Calculated properties

Calculations on ordered W0.75Mo0.25O3 (space group I4mm) (+2.4% strain along [100], no Poisson relaxation) with GW (G0W0 from r2SCAN) (remark: doubtful) yield a k (589 nm) of 0.316.
Calculations on TiPt8 (space group I4/mmm) with DFT (PBEsol) yield a volume of 15 A^3/atom. Experiment gives TiPt8 (I4/mmm) a volume of 14.96 Å³/atom (diffraction).
Calculations on Pt3GeS4 (space group Pmm2) with SevenNet-l3i5 (machine-learned potential) (remark: doubtful: it relaxed to a cell whose proportions differ from the given one's by over 8%; without LO-TO splitting) yield a maximum zone-center phonon frequency (no LO-TO splitting) of 317 cm^-1.
Calculations on RhAgP2O8 (space group C2/m) with MACE-MPA-0 (machine-learned potential) yield a volume of 13 A^3/atom.
Calculations on Ti3NbSe3Te5 (space group P3m1) with r2SCAN+rVV10 yield a DOS within ~0.4 eV of E_F of 0.474 states/eV per atom.
Calculations on Fe6CoSi7 (space group P4/mmm) with DFT (PBEsol) (remark: without LO-TO splitting) yield a maximum zone-center phonon frequency (no LO-TO splitting) of 492 cm^-1.
Calculations on Ba3SrNb2O9 (space group P-3m1) with r2SCAN+rVV10 yield a direction-averaged hole mass m_h (harmonic mean) of 1.819 mₑ.
With PET-OMat-S (machine-learned potential), we obtain for CrPd2 (space group P2_1/m) (under biaxial strain of +1.2% in the (001) plane) a volume of 15 A^3/atom.
With OFR2, we obtain for TaMoIrRh (space group Pmmm) a DOS within ~0.2 eV of E_F of 0.775 states/eV per atom.
With DFT-LDA, we obtain for Fe3Co4Sn2 (space group P-3m1) a DOS within ~0.2 eV of E_F of 1.220 states/eV per atom, a spin polarization around the Fermi energy of -64.14 % and a maximum atom-resolved spin moment of 2.722 μB.
With hybrid DFT (HSE06), we obtain for ordered SrAl1.5Ga0.5Se4 (space group Pm) (same cell size and shape as Ba2Al3GaSe8) a calculated minimum direct energy gap of 3.664 eV.
With DFT (r2SCAN), we obtain for ordered CaAl1.5Ga2.5 (space group Amm2) (under biaxial strain of +3% in the (010) plane) a volume of 21 A^3/atom.
With DFT (r2SCAN), we obtain for Lu4ScAl5 (space group P4/mmm) (same cell size and shape as Lu4ScIn5) a DOS within ~0.2 eV of E_F of 0.663 states/eV per atom.
Calculations on Fe2Ir5Si (space group Pbam) with DFT (PBEsol) (remark: not the ground state) yield a DOS within ~0.4 eV of E_F of 1.122 states/eV per atom, a spin polarization around the Fermi energy of -3.79 %, a G_Hill of 121.3 GPa, a Young's modulus (Voigt–Reuss–Hill average) of 314.3 GPa, a maximum atom-resolved spin moment of 2.662 μB and a VRH Poisson's ratio of 0.296.
With DFT (r2SCAN), we obtain for Zr3S4Te2 (space group P3m1) (at 3 GPa) a calculated VBM–CBM gap of 0.0 eV.
With PET-OMAD-S (machine-learned potential), we obtain for SrLiAs (space group P6_3/mmc) (remark: without LO-TO splitting) a maximum zone-center phonon frequency (no LO-TO splitting) of 388 cm^-1.
With SOGGA, we obtain for NiPd8In5 (space group Amm2) an enthalpy of formation of -0.4 eV/atom.
Calculations on TiSSe (space group I2_12_12_1) with WC yield a direction-averaged hole mass m_h (harmonic mean) of 0.763 mₑ.
Calculations on Co3Sn4 (space group C2/m) (spins ferromagnetic) with DFT (r2SCAN) yield a DOS within ~0.4 eV of E_F of 0.741 states/eV per atom, a spin polarization around the Fermi energy of -39.39 % and a maximum atom-resolved spin moment of 1.025 μB.
With hybrid DFT (HSE06), we obtain for TaCu4Al3 (space group P4/mmm) a calculated VBM–CBM gap of 0.0 eV.
With DFT (PBEsol), we obtain for SrMg2Au2Sn2 (space group R-3m) a DOS within ~0.2 eV of E_F of 0.251 states/eV per atom.
Calculations on MgTaCo6 (space group P4/mmm) with DFT (r2SCAN) yield a calculated VBM–CBM gap of 0.0 eV.
Calculations on Ag5Zn2 (space group I4/mmm) with MACE-MPA-0 (machine-learned potential) yield an elastic modulus C44 of 37.24 GPa, a VRH Poisson's ratio of 0.362, a polycrystalline longitudinal elastic wave velocity v_l of 3.417 km s⁻¹, an aggregate shear-wave velocity V_S of 1.589 km s⁻¹ and a Debye temperature from elastic constants of 207.1 K.
Calculations on Fe6Pt5Ni (space group Immm) (under biaxial strain of +2% in the (100) plane) with DFT (PBEsol) yield a calculated VBM–CBM gap of 0.0 eV.
Calculations on C6H14AgN4O12 (space group P-1) (under biaxial strain of -1% in the (001) plane) with rVV10 (remark: doubtful: the average over energy may be far from the value at the Fermi level itself, and can even change the other way) yield a DOS within ~0.4 eV of E_F of 0.103 states/eV per atom.
With r2SCAN+rVV10, we obtain for RuNb3 (space group P2_1/m) (same cell size and shape as RuMo3) a DOS within ~0.2 eV of E_F of 1.034 states/eV per atom.
Calculations on H2Ca2O3 (space group P-3m1) with HLE17 (remark: doubtful) yield an average electron effective mass of 0.61 mₑ.
Calculations on ordered CdS0.25Se0.25Te0.5 (space group Cmmm) with DFT (PBEsol) yield an enthalpy of formation of -0.3 eV/atom.
With DFT (PBEsol), we obtain for Hf3Pt2PdAl3 (space group P-62m) an elastic modulus C33 of 202.2 GPa, an elastic modulus C44 of 104.8 GPa, a VRH Poisson's ratio of 0.303, a polycrystalline longitudinal elastic wave velocity v_l of 4.744 km s⁻¹, an aggregate shear-wave velocity V_S of 2.521 km s⁻¹ and a Debye temperature from elastic constants of 325.4 K.
With MACE-MPA-0 (machine-learned potential), we obtain for Os2Fe4GaSn (space group Amm2) (remark: without LO-TO splitting) a maximum zone-center phonon frequency (no LO-TO splitting) of 219 cm^-1.
Calculations on Ti5CuAl4 (space group P4/mmm) with DFT (PBEsol) yield a volume of 15 A^3/atom.
With ωB97X, we obtain for CuAgB2Se4 (space group I-4) (under biaxial strain of +1.5% in the (001) plane) a calculated minimum direct energy gap of 6.974 eV.